formula  symmetry  system  functional  remark  result  expt.
C5H9NO3S  #1  at 4.5 GPa  optB88-vdW  -  volume per atom 7.8 Å³ per atom  C5H9NO3S (P1) at ambient pressure: volume = 9.70 Å³/atom (298 K, diffraction)
C3FN  #11  at 3 GPa  rev-vdW-DF2  -  directionally averaged hole effective mass (harmonic mean) 2.446 m_0  -
ZrNbCu2Sn4 intermetallic  #35  Cmm2 order  SevenNet-0 (machine-learned potential)  -  volume per atom 20.0 Å³ per atom  -
CO2  P42/mnm  -  DFT (LDA)  without LO-TO splitting  ω_max(Γ) 2440 1/cm  CO2 (alpha-CO2 (cubic), Pa-3): highest zone-centre phonon = 2344 cm⁻¹ (film, 65 K, infrared transmission spectroscopy)
Sc2OsNi intermetallic  #123  -  DFT-r2SCAN  -  volume per atom 16.1 Å³ per atom  -
AlLuN4O2Ta2  #42  -  MACE-MPA-0+D3(BJ) (machine-learned potential)  -  E_form -1.57 eV per atom  -
lithium tantalum niobium oxide Li2TaNbO6  #146  -  evGW@r2SCAN  -  calculated smallest direct gap 6.015 eV  -
B2Ga2P3Sb  #160  -  DFT-r2SCAN  -  volume per atom 17.6 Å³ per atom  -
Co2NiAl5 intermetallic  #107  +1.2% uniaxial strain along [100]  EAM (force field)  -  E(ε) − E(0) 1.119 meV/atom; σ (uniaxial, tension positive) 2.410 GPa  -
thallium vanadium fluoride TlVF6  #148  on the lattice of TlCrF6  DFT-r2SCAN  doubtful  bulk modulus K 54 GPa  -
Ge3Si5Zr4  #8  -  DFT-r2SCAN  -  E_form -0.64 eV per atom  -
gold silicide Au6Si  #123  -  DFT-r2SCAN  -  E_form 0.01 eV per atom  -
Mn7Ru  Im-3m  -  MACE-MPA-0 (machine-learned potential)  -  E_form 0.04 eV per atom  -
CrCu2Se4Si  #121  -  MS-B86bl  -  net spin moment 0.50 μ_B/atom  -
Au5Cu3 intermetallic  #107  at 4 GPa  DFT-PBEsol  -  volume per atom 14.7 Å³ per atom  -
Al4AsN2P  #160  +3.6% biaxial strain in the (11-20) plane  DFT-HSE06  -  calculated bandgap 0.00 eV  -
Rh4CuAl5 intermetallic  #123  -  PET-OMat-S (machine-learned potential)  -  frequency of the lowest Γ-point optical mode (negative values denote imaginary frequencies) 72.92 1/cm  -
barium hafnium vanadium oxide BaHfV2O8  #164  -  DD-r2SCANH  -  calculated bandgap 5.72 eV  -
strontium gallium selenide Sr2GaSe4  #14  -  DD-r2SCANH  -  calculated smallest direct gap 1.924 eV  -
lanthanum iridium rhodium germanide La2Ir3RhGe4  #115  at 20 GPa  DFT (LDA)  doubtful: the k-mesh, or the interpolation on it, may be too coarse  electronic density of states near the Fermi level (within about 0.2 eV) 0.539 states/eV per atom  -
Co2GeSiTa2  #6  -  MACE-MPA-0 (machine-learned potential)  -  frequency of the lowest Γ-point optical mode (negative values denote imaginary frequencies) 91.16 1/cm  -
CdGaLiSe4Zn  #82  +0.75% biaxial strain in the (110) plane  GLLB-SC  -  directionally averaged hole effective mass (harmonic mean) 0.399 m_0  -
Hf2ZrCo3 intermetallic  #123  -  DFT-r2SCAN  doubtful  bulk modulus K 145 GPa  -
molybdenum nitride Mo4N3  #12  -  PET-MAD-S 1.6 (machine-learned potential)  -  frequency of the lowest Γ-point optical mode (negative values denote imaginary frequencies) 153.9 1/cm  -
Ta6V2Pd intermetallic  #71  +0.5% uniaxial strain along [010]  DFT-HSE06  -  electronic density of states near the Fermi level (within about 0.2 eV) 0.642 states/eV per atom; E(ε) − E(0) 0.320 meV/atom; σ (uniaxial, tension positive) 1.118 GPa  -
Mo3WTe8  Imm2  -2.4% uniaxial strain along [100]  r2SCAN+rVV10  doubtful: two programs disagree under rev-vdW-DF2  E(ε) − E(0) 6.234 meV/atom  -
BaPbAu2As2  P-3m1  on the lattice of BaCaAu2As2  EV93  -  electronic density of states near the Fermi level (within about 0.2 eV) 0.117 states/eV per atom  -
Ta4VW intermetallic  #99  -  GAM  doubtful  energy difference ΔE with respect to the Pmmm ordered configuration 0.514 meV/atom  -
tantalum palladium sulfide Ta2PdS6  #12  -  r2SCAN+D3(BJ)  -  volume per atom 19.4 Å³ per atom  volume = 19.25 Å³/atom (diffraction)
CaHf2Pt3 intermetallic  #123  -  PET-OMat-S (machine-learned potential)  -  E_form -1.04 eV per atom  -
AsC2CuMn4  #187  on the lattice of Mn4AuC2As  DFT-HSE06  -  calculated bandgap 0.00 eV  -
iridium gallium carbide Ir3GaC  #221  -  DFT-r2SCAN  -  bulk modulus K 277 GPa  -